First-principles data

Zn<sub>3</sub>As<sub>2</sub>P<sub>4</sub> in P-43m
functional: GGA-PBEsol
calculated E<sub>gap</sub>: 0.00 eV

ordered Mg<sub>0.5</sub>Zn<sub>0.5</sub>Ga<sub>2</sub>O<sub>4</sub> in F-43m, neutral O-site vacancy (next to 3 Ga and 1 Mg), 28-atom host supercell, chemical potentials taken from the elemental phases
functional: vdW-DF-C09
remark: doubtful: it includes the strain energy of another functional's geometry
defect formation enthalpy ΔH<sub>f</sub>: 5.68 eV

(100) pyrite palladium diselenide surface, 6.2 Å thick film
functional: GGA-PBEsol
workfunction: 5.04 eV
lab value: PdSe2 (puckered pentagonal layered, Pbca): work function 4.88 eV (film, 20 layers, Kelvin probe force microscopy)

BiPd in P6<sub>3</sub>/mmc
functional: PET-OMAD-S (machine-learned potential)
volume: 22.1 Å^3/atom
lab value: volume 22.04 Å³/atom (diffraction)

Ga3P2As in Cm, Hg substituting for Ga (site 6 of 6), 8.33% Hg
functional: GGA-PBE
length of lattice vector a: 13.17 Å
lattice parameter b: 3.944 Å
c-axis length: 11.31 Å
avg. dopant–NN distance (4 neighbors): 2.536 Å
ΔV/V (per-atom volumes): 1.569 %

B<sub>4</sub>N<sub>3</sub>P in P3m1
functional: r²SCAN
average DOS within approximately ±0.2 eV of the Fermi level: 0.065 states/eV per atom

TiWCu in P3m1, neutral Ti antisite on the W site, 27-atom host supercell, chemical potentials taken from the elemental phases
functional: GGA-PBE
defect formation enthalpy ΔH<sub>f</sub>: -0.41 eV

ordered Hf<sub>0.75</sub>Ti<sub>0.25</sub>N in Pmmm, Hf-site Zr (site 1 of 2), sublattice concentration 1/12
functional: r²SCAN
average DOS within approximately ±0.4 eV of the Fermi level: 0.327 states/eV per atom

(101) HfWO<sub>4</sub> surface in P4/mmm, 8.6 Å thick film
functional: GGA-PBE
remark: doubtful: it includes the strain energy of another functional's geometry
E<sub>surf</sub>: 0.86 J/m^2

ordered In<sub>0.5</sub>Ga<sub>0.5</sub>As<sub>0.5</sub>Sb<sub>0.5</sub> in R3m
functional: GGA-PBE
length of lattice vector a: 4.381 Å
c-axis length: 21.62 Å

ordered In<sub>0.75</sub>Ga<sub>0.25</sub>Se in Cm, neutral Se-site vacancy (site 1 of 4), biaxially strained by +1% in the (10-10) plane, cell of 32 atoms
functional: rVV10
average outward breathing displacement of the defect's nearest neighbours: 0.272 Å
maximum change in position of a host atom: 0.679 Å

(010) Sc<sub>4</sub>AlInN<sub>6</sub> surface in Pmmn, 9.4 Å thick film
functional: optB88-vdW
IP: 3.79 eV